DFT results

Calculations on NbTaSe$_{5}$ (P1, triclinic) with MACE-MPA-0+D3(BJ) (machine-learned potential) yield a bulk modulus K of 40 GPa.
With SevenNet-l3i5 (machine-learned potential), we obtain for Cr$_{5}$P$_{4}$I$_{4}$ (P3m1, trigonal) a bulk modulus K of 40 GPa.
With LDA, we obtain for Ga$_{4}$P$_{2}$AsSb (P$\bar{4}$2m, tetragonal) a bulk modulus K of 75 GPa.
Calculations on LiNO₃ (R3̄c, #167) with PBEsol yield a bulk modulus K of 44 GPa. In the lab, it shows a bulk modulus of 40 GPa.
Calculations on Al$_{2}$RuNi (P4/mmm, tetragonal) with PBEsol yield a bulk modulus K of 192 GPa.
With PET-OMat-S (machine-learned potential), we obtain for V$_{2}$Ti$_{2}$Si$_{3}$Ge (Pm, monoclinic) a bulk modulus K of 149 GPa.
Calculations on CuCo$_{3}$WTa (R3m, rhombohedral) with MACE-MPA-0 (machine-learned potential) yield a bulk modulus K of 230 GPa.
Calculations on AlGa$_{2}$N$_{3}$ (P$\bar{3}$m1, trigonal) (at the lattice parameters of Sc$_{2}$AlN$_{3}$) with PET-OMat-S (machine-learned potential) yield a bulk modulus K of 123 GPa.
With LDA, we obtain for YTe (P$\bar{6}$m2, hexagonal) a bulk modulus K of 72 GPa. Measurements on YTe (phase not stated) find a bulk modulus of 67 GPa.
With LDA, we obtain for LiInO2 (P4/nmm) a bulk modulus K of 118 GPa.
With PET-OMAD-S (machine-learned potential), we obtain for HfZrN2 (P-6m2) a bulk modulus K of 236 GPa.
With PET-OMAD-S+D3(BJ) (machine-learned potential), we obtain for Mg2CdZnTe4 (P3m1) a bulk modulus K of 43 GPa.
Calculations on Fe$_{9}$Ni (P$\bar{6}$m2, hexagonal) with MACE-MPA-0 (machine-learned potential) yield a bulk modulus K of 68 GPa.
Calculations on BaCaO₆Zr₂ (Pmm2, #25) with PBEsol yield a bulk modulus K of 141 GPa.
With PBE, we obtain for CuCeGeH (P$\bar{3}$m1, trigonal) a bulk modulus K of 89 GPa.
With PBEsol, we obtain for SnGe (F-43m) a bulk modulus K of 45 GPa.
With PET-OMat-S (machine-learned potential), we obtain for Ag a bulk modulus K of 87 GPa. Experimentally, it has a bulk modulus of 100 GPa (approximate value).
With r2SCAN, we obtain for NaTl-type CdLi (Fd$\bar{3}$m, cubic) a bulk modulus K of 40 GPa.
With LDA, we obtain for diamond-cubic Ge (Fd-3m) a bulk modulus K of 73 GPa. In the lab, it shows a bulk modulus of 75 GPa (diamond, single crystal, adiabatic).
With PET-OMAD-S+D3(BJ) (machine-learned potential), we obtain for tetragonal LaOF a bulk modulus K of 113 GPa.
With PET-OMat-S (machine-learned potential), we obtain for Al$_{3}$PAsSb (P3m1, trigonal) a bulk modulus K of 62 GPa.
Calculations on Zn$_{5}$MgP (P4/mmm, tetragonal) with PET-OMat-S (machine-learned potential) yield a bulk modulus K of 60 GPa.
Calculations on Te (Pm$\bar{3}$m, cubic) with PBE+D3(BJ) yield a bulk modulus K of 57 GPa. Experimentally, Te (trigonal chain structure, P3121) has a bulk modulus of 19.4 GPa (high-pressure x-ray diffraction).
Calculations on Pt$_{2}$BC$_{2}$ (I4/mmm, tetragonal) with SevenNet-l3i5 (machine-learned potential) yield a bulk modulus K of 258 GPa.